* Rb2ThF6 in P-62m, on the lattice of K2ThF6: GGA-PBEsol (remark: without LO-TO splitting) highest phonon wavenumber at q = 0 (without LO–TO splitting) 464 1/cm
* Sc3AlN4 in R-3m: MACE-MPA-0 (machine-learned potential) (remark: without LO-TO splitting) highest phonon wavenumber at q = 0 (without LO–TO splitting) 684 1/cm
* BeCl₂ in P3̄m1: PBE+D3(BJ) (remark: without LO-TO splitting) highest phonon wavenumber at q = 0 (without LO–TO splitting) 528 1/cm
* CdHgSTe in P3m1, -1% isotropic strain within the (0001) plane: GGA-PBEsol (remark: without LO-TO splitting) highest phonon wavenumber at q = 0 (without LO–TO splitting) 259 1/cm
* AlCu in P4/mmm, +1.5% isotropic strain within the (001) plane: MACE-MPA-0 (machine-learned potential) (remark: without LO-TO splitting) highest phonon wavenumber at q = 0 (without LO–TO splitting) 239 1/cm
* Cd2SeTe in P3m1: DFT-LDA (remark: without LO-TO splitting) highest phonon wavenumber at q = 0 (without LO–TO splitting) 183 1/cm
* HfSe2, sheet, +2.4% uniaxial strain in its plane, at right angles to a shortest lattice vector, other dimensions held: GGA-PBE (remark: without LO-TO splitting) highest phonon wavenumber at q = 0 (without LO–TO splitting) 217 1/cm
* fluorite-type CoSi2 in Fm-3m, -2% biaxial strain in the (001) plane: PET-OMat-S (machine-learned potential) (remark: without LO-TO splitting) highest phonon wavenumber at q = 0 (without LO–TO splitting) 342 1/cm
* Mo₄S₅Se₃ in P3m1, -1% isotropic strain within the (0001) plane: PBE+D3(BJ) (remark: without LO-TO splitting) highest phonon wavenumber at q = 0 (without LO–TO splitting) 464 1/cm
* YPbPS in P4/mmm, +2.4% biaxial strain in the (001) plane: GGA-PBE (remark: without LO-TO splitting) highest phonon wavenumber at q = 0 (without LO–TO splitting) 201 1/cm
* Mn4SSeTe2 in R3m: MACE-MPA-0 (machine-learned potential) (remark: without LO-TO splitting) highest phonon wavenumber at q = 0 (without LO–TO splitting) 251 1/cm
* MgO, (001) in-plane biaxial strain of +3%, no out-of-plane cell relaxation: GGA-PBE (remark: without LO-TO splitting) highest phonon wavenumber at q = 0 (without LO–TO splitting) 374 1/cm; vs observed: unstrained MgO (rocksalt, Fm-3m): highest zone-centre phonon 401 cm⁻¹ (powder, IR absorption)
* Mg₂AlVO₆ in Cc: PET-OMat-S (machine-learned potential) (remark: without LO-TO splitting) highest phonon wavenumber at q = 0 (without LO–TO splitting) 904 1/cm
* Ni₄GeSi₃ in Pm: PET-OMat-S (machine-learned potential) (remark: without LO-TO splitting) highest phonon wavenumber at q = 0 (without LO–TO splitting) 393 1/cm
* Pb2HfTiO6 in P4/mmm, at 5 GPa: GGA-PBE (remark: without LO-TO splitting) highest phonon wavenumber at q = 0 (without LO–TO splitting) 753 1/cm
* CdMn2ZnTe4 in Cm: MACE-MPA-0 (machine-learned potential) (remark: without LO-TO splitting) highest phonon wavenumber at q = 0 (without LO–TO splitting) 177 1/cm
* wurtzite ZnS in P63mc, -2% uniaxial strain along [11-20]: GGA-PBEsol (remark: without LO-TO splitting) highest phonon wavenumber at q = 0 (without LO–TO splitting) 339 1/cm; vs observed: unstrained ZnS (F-43m): highest zone-centre phonon 278 cm⁻¹ (at 16 K, by Raman scattering)
* cubic Cs3Sb in Fm-3m, +2.4% biaxial strain in the (110) plane: PET-OMAD-S (machine-learned potential) (remark: without LO-TO splitting) highest phonon wavenumber at q = 0 (without LO–TO splitting) 74 1/cm
* MoS₂, two-dimensional (2D) nanosheet: DFT-LDA (remark: without LO-TO splitting) highest phonon wavenumber at q = 0 (without LO–TO splitting) 478 1/cm
* L10 NiZn in P4/mmm, +1% isotropic strain within the (001) plane: GGA-PBE (remark: without LO-TO splitting) highest phonon wavenumber at q = 0 (without LO–TO splitting) 246 1/cm
* AlB2-type YB₂, uniaxial [112̄0] strain of -3%: GGA-PBEsol (remark: without LO-TO splitting) highest phonon wavenumber at q = 0 (without LO–TO splitting) 690 1/cm
* delafossite AgAlO2 in R-3m: GGA-PBE (remark: without LO-TO splitting) highest phonon wavenumber at q = 0 (without LO–TO splitting) 670 1/cm; vs observed: highest zone-centre phonon 711 cm⁻¹ (3-layer polytype, powder, Raman)
* CdZnS2 in P3m1, on the lattice of CdZnSe2: DFT-LDA (remark: without LO-TO splitting) highest phonon wavenumber at q = 0 (without LO–TO splitting) 274 1/cm
* Hg₂STe in P3m1, at the lattice parameters of Cd₂STe: MACE-MPA-0 (machine-learned potential) (remark: without LO-TO splitting) highest phonon wavenumber at q = 0 (without LO–TO splitting) 205 1/cm
* AuGeN in P6₃mc: PET-OMat-S (machine-learned potential) (remark: doubtful: it relaxed to a cell whose proportions differ from the given one's by over 8%; without LO-TO splitting) highest phonon wavenumber at q = 0 (without LO–TO splitting) 624 1/cm
* Al₅InSb₆ in P31m: r2SCAN meta-GGA (remark: without LO-TO splitting) highest phonon wavenumber at q = 0 (without LO–TO splitting) 318 1/cm
* SnPbSi in C2/m: DFT-LDA (remark: without LO-TO splitting) highest phonon wavenumber at q = 0 (without LO–TO splitting) 455 1/cm
* cubic AlF₃: PBE+D3(BJ) (remark: without LO-TO splitting) highest phonon wavenumber at q = 0 (without LO–TO splitting) 645 1/cm
* LaLuN₂ in P4/mmm: AM05 (remark: without LO-TO splitting) highest phonon wavenumber at q = 0 (without LO–TO splitting) 433 1/cm
* CdZnO₂ in P4̄m2, shear strain of +1.5% between the [110] and [001] directions: PET-OMAD-S (machine-learned potential) (remark: without LO-TO splitting) highest phonon wavenumber at q = 0 (without LO–TO splitting) 493 1/cm
* Al₂NP in P3m1, under an applied pressure of 15 GPa: DFT-LDA (remark: without LO-TO splitting) highest phonon wavenumber at q = 0 (without LO–TO splitting) 727 1/cm
* MgHgS₂ in R3m, uniaxial [112̄0] strain of -0.8%: DFT-LDA (remark: without LO-TO splitting) highest phonon wavenumber at q = 0 (without LO–TO splitting) 343 1/cm